Simulation summary

Compound  Space group  Theory  Remark  Highest zone-center phonon frequency [cm⁻¹]  experimental value
NaCl-type strontium oxide  -  BLYP  without LO-TO splitting  184  highest zone-centre phonon 224.2 cm⁻¹ (TO mode)
LiYF4  I41/a  PET-OMAD, harmonic, on a structure that the potential relaxed and DFT didn't  without LO-TO splitting  455  highest zone-centre phonon 447 cm⁻¹ (Raman)
HoPO4  I41/amd  HSE06+D3  without LO-TO splitting  1096  highest zone-centre phonon 1057 cm⁻¹ (Raman)
tetragonal BiOBr  P4/nmm  HSE06+D3  without LO-TO splitting  485  -
lithium trivanadate  P2<sub>1</sub>/m, No. 11  PBE+D3  without LO-TO splitting  1034  -
monoclinic lanthanum vanadate  -  SCAN  without LO-TO splitting  902  highest zone-centre phonon 881 cm⁻¹ (monazite, infrared)
monoclinic potassium ytterbium tungstate  -  PBEsol  without LO-TO splitting  912  -
pyrochlore yttrium dititanate  -  r2SCAN+rVV10  without LO-TO splitting  792  -